DFT results

Ba2InPuO6 [I4/m] was studied in r²SCAN+U, where its ΔE_hull equals 0.0 meV/atom and its density equals 7.78 g/cc.

Within r²SCAN+rVV10, C2H5LiS [P21/c] is found to have a bulk elastic modulus of 11 GPa.

Ba2ZnSi [Amm2] was studied in DFT-r2SCAN, where its average Bader volume of Ba equals 33.4 Å^3, its average Bader volume of Zn equals 31.0 Å^3 and its average Bader volume of Si equals 37.7 Å^3.

Within r²SCAN+rVV10, SO2ClF [Pca21] is found to have an average Bader volume of S of 5.1 Å^3, an average Bader volume of Cl of 29.4 Å^3, an average Bader volume of O of 18.4 Å^3 and an average Bader volume of F of 15.3 Å^3.

SmRu4B4 [I41/acd] was studied in DFT-r2SCAN, where its average Bader volume of Sm equals 15.4 Å^3, its average Bader volume of Ru equals 14.6 Å^3 and its average Bader volume of B equals 7.9 Å^3.

Na2Np2O7 [P21/c] was studied in DFT-r2SCAN, where its spacing between the uppermost valence band and the next one of like spin equals 0.00 eV.

Within DFT-r2SCAN, Ta5Nb2Co6 [R-3m] is found to have a Fermi-level density of states of 0.89 per eV per atom.

NaAuPaTe3 [P21/m] was studied in r²SCAN+rVV10, where its electron effective mass perpendicular to the bc plane equals 0.56 m0, its conduction-band effective mass along b equals 1.7 m0 and its electron effective mass along [001] equals 1.9 m0.

Ni3Zn2Al8 [Cmmm] was studied in DFT-r2SCAN, where its ħω_p equals 5.46 eV, its Fermi velocity vF (rms) equals 7.63 ×10⁵ m/s, its λ × ρ0 equals 13.1 ×10⁻¹⁶ Ω m², its smallest principal plasma frequency equals 5.10 eV, its maximum plasma frequency equals 5.97 eV and its ρλ along the most favorable axis equals 11.3 ×10⁻¹⁶ Ω m².

Within DFT-r2SCAN, InGa2 [P63/mmc] is found to have a real part of the dielectric constant at a wavelength of 633 nm of -53 and an ε″(633 nm) of 18.

YPd3Au2 [Cmmm] was studied in DFT-r2SCAN, where its average Bader charge of Y equals 1.79 e, its average Bader charge of Pd equals -0.31 e and its average Bader charge of Au equals -0.43 e.

In the lab, ThRu3B2 (P6/mmm) shows a band gap of 0 eV (a metal, no gap). ThRu3B2 [P6/mmm] was studied in DFT-r2SCAN, where its calculated Eg (with SOC) equals 0.00 eV.

Fe2NiRh [I4/mmm] was studied in DFT-r2SCAN, where its real part of the dielectric constant at a wavelength of 633 nm equals 1.1 and its ε″(633 nm) equals 26.

Within r²SCAN+rVV10 shifted to the HSE06 gap, UOBr4 [I4/m] is found to have an ordinary-ray index of refraction at a wavelength of 589 nm of 2.56 and a refractive index along the c axis at 589 nm of 2.11.

Ba2CaBi2 [Ibam] was studied in r²SCAN+rVV10, where its principal component of the electric field gradient at the barium site equals -7.17 ×10²¹ V/m², its quadrupole asymmetry parameter for barium equals 0.79, its Ba quadrupolar coupling magnitude equals 40.9 MHz, its highest Ba NQR frequency equals 22.5 MHz, its principal component of the electric field gradient at the calcium site equals 1.46 ×10²¹ V/m² and its quadrupole asymmetry parameter for calcium equals 0.14.

KSF5 [Pnma] was studied in r²SCAN shifted to the HSE06 gap, where its RI at 589 nm (along a) equals 1.43, its index of refraction for b-polarized light (589 nm) equals 1.56 and its refractive index along the c axis at 589 nm equals 1.55.

Within DFT-HSE06, CsYFeCl6 [C2] is found to have a max. abs. magnetic moment per Fe atom (within atomic spheres) of 3.63 μB.

Mg4RhAu2 [R-3m] was studied in DFT-r2SCAN, where its L* equals 84, its CIELAB a* equals -3, its yellowness (b*) equals 6 and its colour coordinate C* (CIELAB) equals 7.

C11H7BF9N3 [P21] was studied in r²SCAN+rVV10, where its m*_DOS (electrons) equals 9.9 m0, its CB effective density of states at 300 K equals 7.8e+20 per cm³, its ΔE to next CB equals 0.00 eV, its valence band DOS mass equals 22 m0, its effective density of states in the valence band at 300 K equals 2.6e+21 per cm³ and its energy separation between the two highest valence bands equals 0.00 eV.

Rb2TbNpO6 [Fm-3m] was studied in DFT-r2SCAN (remark: 4f levels left out), where its ΔE_hull equals 22 meV/atom and its density equals 6.88 g/cc.

Within r²SCAN+rVV10, CsKFe2S4 [C2] is found to have a K quadrupolar coupling magnitude of 1.02 MHz and a highest K NQR frequency of 0.572 MHz.

Within DFT-r2SCAN, NaLa2AlS5 [Cmc21] is found to have a nearest-neighbour Al–S distance of 2.24 Å, a nearest-neighbour Na–S distance of 2.70 Å and a nearest-neighbour La–S distance of 2.83 Å.

Within DFT-r2SCAN, Mn2Co3Ga [Cmmm] is found to have a G of 99.5 GPa, a Young's modulus E of 249 GPa, a ν of 0.25, a density of 8.36 g/cc, an inverse volume compressibility of 165 GPa and an A^U of 0.96.

Within DFT-r2SCAN, Hf5AgSn3 [P63/mcm] is found to have a Hf-5d N(EF) per eV per Hf atom of 0.92, an Ag-4d N(EF) per eV per Ag atom of 0.042, a Sn-5s N(EF) per eV per Sn atom of 0.017 and a Sn-5p N(EF) per eV per Sn atom of 0.11.